[PET-OMat-S+D3(BJ) (machine-learned potential)] Sr2CrNbO6 (strontium chromium niobium oxide) (space group C2/m), under uniaxial strain of +3% in the [010] direction (remark: not the ground state): energy relative to the unstrained cell = 7.907 meV/atom, uniaxial stress, positive in tension = 6.733 GPa
[hybrid DFT (HSE06)] RhSn2 intermetallic (space group Fm-3m), (001) in-plane biaxial strain of -2%: lowest optical phonon at the zone centre (negative if imaginary) = 134.8 cm⁻¹
[PET-MAD-S 1.6 (machine-learned potential)] In2AlGaP2Sb2 (space group Cm), -0.8% biaxial strain in the (010) plane: volume = 27 Å³/atom
[DFT (r2SCAN)] K2OsO2Br2Cl2 (space group Fmmm): volume = 25 Å³/atom
[PET-MAD-S 1.6 (machine-learned potential)] Rb2CaCdAs2 (space group P-4m2): shear modulus (Hill average) = 15.63 GPa, Young's modulus (Hill average) = 38.96 GPa, elastic constant C11 = 55.31 GPa, elastic constant C12 = 11.86 GPa, elastic constant C13 = 14.79 GPa, elastic constant C33 = 38.75 GPa
[SG4] CaZnMo2O8 (calcium zinc molybdenum oxide) (space group I-4) (remark: doubtful: it includes the strain energy of another functional's geometry): energy of mixing from CaMoO4 and ZnMoO4 in the I41/a structure = 28.47 meV/atom
[DFT (PBEsol)] Zr2CO (space group R-3m), uniaxial [0001] strain of +1%, laterally clamped: resistivity at 300 K = 15 μΩ cm
[rVV10] HfRuI6 (hafnium ruthenium iodide) (space group P-31m): electron effective mass = 0.97 m_e
[DFT (PBEsol)] MgZnSSe (space group R3m): volume = 22 Å³/atom
[DFT (r2SCAN)] Cd4SSeTe2 (space group R3m), +1% biaxial strain in the (0001) plane, other dimensions held: energy relative to the unstrained cell = 1.995 meV/atom, mean in-plane stress, positive in tension = 1.009 GPa
[SCAN+rVV10] Sc2InGaN4 (space group R3m), +2.4% uniaxial strain along [0001]: volume = 11 Å³/atom
[DFT (r2SCAN)] ordered In0.8Al0.2As (space group I-4m2): lowest optical phonon at the zone centre (negative if imaginary) = 46.27 cm⁻¹, mean lattice thermal conductivity at 300 K = 16.32 W/(m K), lattice thermal conductivity across the c axis at 300 K = 18.49 W/(m K), mean lattice thermal conductivity at 300 K with a single isotope of each element = 16.34 W/(m K)
[HISS] ordered GaP0.5As0.5 (space group Pmn21), in the In2PAs lattice: calculated band gap = 0.4 eV [measured: unstrained GaP0.5As0.5 (alloy, F-43m): band gap = 2.0 eV (300 K)]
[hybrid DFT (HSE06)] SiGe4C (space group I-4m2), under 3 GPa pressure (remark: without LO-TO splitting): highest zone-center phonon = 580 cm-1
[optB88-vdW] Sr2LaSbO6 (space group C2/m): formation energy = -3.0 eV/atom
[DFT (LDA)] PdAuNiSn2 intermetallic (space group P3m1): volume = 18 Å³/atom
[DFT (PBEsol)] ordered Mg0.25Zn0.75O (space group R-3m), under 2 GPa pressure: calculated smallest direct gap = 1.605 eV [measured: Mg0.25Zn0.75O (alloy, wurtzite, P63mc): band gap = 3.8 eV (film, 300 K, optical absorption)]
[rev-vdW-DF2] ZrTiNi2Ge4 (zirconium titanium nickel germanide) (space group P4mm), under 5 GPa pressure: density of states within about 0.2 eV of the Fermi level = 0.682 states/eV per atom
[r²SCAN+SOC] Ba4Pd4Te3Se (space group Imm2), (010) in-plane biaxial strain of +3% (remark: doubtful: the gap is so narrow that the bands may be crossed or inverted): calculated band gap = 0.1 eV
[r²SCAN+D3(BJ)] bcc SF6 (space group Im-3m): calculated smallest direct gap = 7.041 eV
[PET-OMAD-S (machine-learned potential)] BaCdBiBr (barium cadmium bismuth bromide) (space group R-3m): volume = 35 Å³/atom
[DFT (r2SCAN)] ordered Ti2Ga0.5In0.5 (space group P-6m2) (remark: without LO-TO splitting): highest zone-center phonon = 297 cm-1
[DFT (PBEsol)] ZrAgGa2 (space group P4/mmm): elastic constant C13 = 88.40 GPa, elastic constant C33 = 178.4 GPa, elastic constant C44 = 68.53 GPa, Drude plasma energy (mean over directions) = 5.011 eV, Drude plasma energy (in the basal plane) = 4.569 eV, Drude plasma energy (along c) = 5.796 eV
[DFT (LDA)] RhGa2In (space group I-4m2): density of states within about 0.2 eV of the Fermi level = 0.613 states/eV per atom, mean Fermi velocity = 4.595 10⁵ m/s
[RPA@r²SCAN] CaSiSeO6 (space group P312): formation energy = -2.2 eV/atom
[DFT (r2SCAN)] Mg2C3 (space group C2/m): volume = 11 Å³/atom
[hybrid DFT (HSE06)] SrMg2O3 (space group Immm), on the lattice of BaMg2O3: calculated smallest direct gap = 4.506 eV
[GFN1-xTB (tight binding)] TiO2 (space group Pna21), -1% uniaxial strain along [010]: calculated band gap = 3.2 eV [measured: unstrained TiO2 (phase not stated): band gap = 3.2 eV (bulk)]
[DFT (r2SCAN)] BaVF6 (barium vanadium fluoride) (space group R-3m) (remark: doubtful): hole mass (harmonic mean over directions) = 8.398 m_e, largest spin moment on one atom = 0.840 μB
[PBEsol+DMFT] ZrTiAg2Cu2In2 (space group P-4m2): largest lasting moment of a d shell in the paramagnet = 0.332 μB, largest instantaneous moment of a d shell = 1.717 μB, mass enhancement of the quasiparticles = 1.181
[DFT (LDA)] CGe2Si5 (space group I-42m): volume = 17 Å³/atom
[DFT (PBEsol)] B7P2As3Sb2 (space group R3m), +3.6% biaxial strain in the (11-20) plane (remark: without LO-TO splitting): highest zone-center phonon = 703 cm-1